Calculated properties

When InScSi₂O₇ [C2, #5] (P = 12 GPa) is calculated with DFT-HSE06, the calculated smallest valence-to-conduction band gap at the same k-point is 5.810 eV. We ran DFT-PBEsol on AuCu3Sn4 [C2/m] (+1.6% biaxial strain in the (001) plane) and found that its V/N is 19.7 Å3/atom. When kotoite-type Mg₃B₂O₆ ((010)-plane biaxial strain: +1.5%) is calculated with HSE06@PBE, the calculated smallest valence-to-conduction band gap at the same k-point is 7.486 eV. We ran DFT-r2SCAN on CoPdNi [P3m1] (-3% biaxial strain in the (11-20) plane) and found that its density of electronic states g(E) within roughly 0.2 eV on either side of the Fermi level is 1.038 states/eV per atom, its avg. Fermi velocity vF is 3.340 10⁵ m/s, its spin polarisation near the Fermi level is -72.35 % and its maximum spin magnetic moment on a single atom is 2.053 μ_B. When CdBa₄O₅ [I4/mmm, #139] is calculated with SevenNet-0 (machine-learned potential), the bulk modulus is 54 GPa. When MgZnO2 [P3m1] (+1.6% biaxial strain in the (0001) plane) is calculated with rigid-ion Morse (force field), the strain energy per atom is 2.429 meV atom⁻¹ and the average in-plane stress (tensile positive) is 1.850 GPa. We ran DFT-PBEsol on ordered Cd₀.₇₅Zn₀.₂₅S [P4̄3m, #215] (at the lattice parameters of Cd₃ZnSe₄) and found that its Poisson's ratio νH in the Hill approximation is 0.230, its aggregate compressional wave velocity VP is 3.889 km/s, its aggregate shear-wave velocity VS is 2.304 km/s and its Debye characteristic temperature from elastic data is 254.3 K. When TaInAg₂O₅ [P4mm, #99] (P = 5 GPa) is calculated with SCAN, the density of electronic states g(E) within roughly 0.2 eV on either side of the Fermi level is 0.028 states/eV per atom. We ran GFN1-xTB (tight binding) on ordered Ga₀.₅Al₀.₅As [P3m1, #156] and found that its V/N is 22.8 Å3/atom. When h-BN [P63/mmc] (-0.8% uniaxial strain along [0001]) is calculated with PBE0@PBE, the calculated band gap is 5.44 eV. Experiment gives unstrained BN (hexagonal, P63/mmc) a band gap of 6.0 eV (direct). When Pb3Ti2S7 [I4/mmm] (on the lattice of Pb3Zr2S7) is calculated with DFT (LDA), the density of electronic states g(E) within roughly 0.4 eV on either side of the Fermi level is 0.266 states/eV per atom. We ran DFT (LDA) on Al₂GaInO₆ [Pm, #6] (remark: doubtful: it includes the strain energy of another functional's geometry) and found that its heat of formation is -2.63 eV/atom. When AgCuIn4 [I422] (+2% uniaxial strain along [001]) is calculated with PET-MAD-S 1.6 (machine-learned potential), the lowest q = 0 optical phonon frequency ν_opt (minus sign if imaginary) is 51.63 cm-1. When ordered SrS₀.₂₅Se₀.₇₅ [R3̄m, #166] (+1% [112̄0] uniaxial strain) is calculated with DFT-PBE, the V/N is 30.5 Å3/atom. When HfBaS₃ [P4mm, #99] is calculated with DFT-PBEsol, the heat of formation is -1.87 eV/atom. When Ti₂ZrSnO₈ [Pmm2, #25] (P = 9 GPa) is calculated with DFT-PBEsol, the V/N is 10.0 Å3/atom. We ran DFT-PBEsol on GeHf₅N₈ [I4̄, #82] and found that its hole eff. mass (directional harmonic avg.) is 1.598 m_e. We ran DFT (LDA) on Ti₂KCP [P4mm, #99] ((110)-plane biaxial strain: -2.25%) (remark: doubtful) and found that its density of electronic states g(E) within roughly 0.2 eV on either side of the Fermi level is 0.351 states/eV per atom. When TiSnBa₂O₆ [Fm3̄m, #225] (+1% [001] uniaxial strain) is calculated with DFT-PBEsol, the V/N is 13.4 Å3/atom. When NbAl [P4/mmm, #123] (at the lattice parameters of AlMn) is calculated with DFT-PBE (remark: doubtful), the avg. Fermi velocity vF is 6.702 10⁵ m/s. When Al₂InScN₄ [I4̄, #82] ((001)-plane biaxial strain: -2%) is calculated with DFT-PBEsol, the lowest q = 0 optical phonon frequency ν_opt (minus sign if imaginary) is 178.1 cm-1, the average ε∞ is 5.983, the isotropically averaged refractive index n(λ → ∞) is 2.446 and the ne − no is -0.051. We ran DFT-PBE on La₂GeSiO₇ [Cm, #8] and found that its G_VRH is 33.79 GPa and its Young's modulus E in the Hill approximation is 91.57 GPa. We ran LAK on SnPb2S3 [Immm] (+3% biaxial strain in the (001) plane) and found that its strain energy per atom is 14.52 meV atom⁻¹ and its average in-plane stress (tensile positive) is 2.738 GPa. We ran PET-MAD-S 1.6 (machine-learned potential) on SrZn2N2 [P2/m] and found that its V/N is 14.8 Å3/atom. We ran DFT-PBEsol on MnTe [P6₃/mmc, #194] (-2% [112̄0] uniaxial strain) (remark: not the ground state; doubtful) and found that its magnetization M is 1.82 μB/atom. We ran PET-OMat-S (machine-learned potential) on VO₂ [P3₁21, #152] and found that its V/N is 19.4 Å3/atom. When VO2 (P21/c) is measured, the volume is 9.79 Å³/atom (diffraction). We ran DFT-PBEsol on GaAg₂ [P6̄2m, #189] and found that its V/N is 16.3 Å3/atom. We ran SCAN on BiI [Pm3̄m, #221] and found that its avg. Fermi velocity vF is 8.068 10⁵ m/s. We ran DFT-PBEsol on ordered NiGe₀.₅Si₀.₅ [P2₁/m, #11] (-1.2% [100] uniaxial strain) and found that its density of electronic states g(E) within roughly 0.2 eV on either side of the Fermi level is 0.286 states/eV per atom and its uniaxial stress (tension positive) is -1.972 GPa. When Sb₂Te₃ [R3̄m, #166] (P = 4.5 GPa) is calculated with CHGNet 0.3.0+D3(BJ) (machine-learned potential), the V/N is 28.9 Å3/atom. As measured, Sb2Te3 (R-3m) at ambient pressure has a volume of 31.24 Å³/atom (diffraction). We ran PET-MAD-S 1.6 (machine-learned potential) on ordered W₀.₅Mo₀.₅S₂ [Pm, #6] (remark: doubtful: it includes the strain energy of another functional's geometry) and found that its heat of formation is -0.80 eV/atom. We ran DFT-PBE on Al4P3As [Cm] (-3.6% uniaxial strain along [010]) and found that its calculated band gap is 1.13 eV.